DFT results

HfSiS (P4/nmm, No. 129) | r²SCAN | volume 16.6 Å³/atom; vs measured: volume = 16.52 Å³/atom (diffraction)
HfGeN2 (P4/nmm, No. 129) | TPSS | calculated band gap 0.00 eV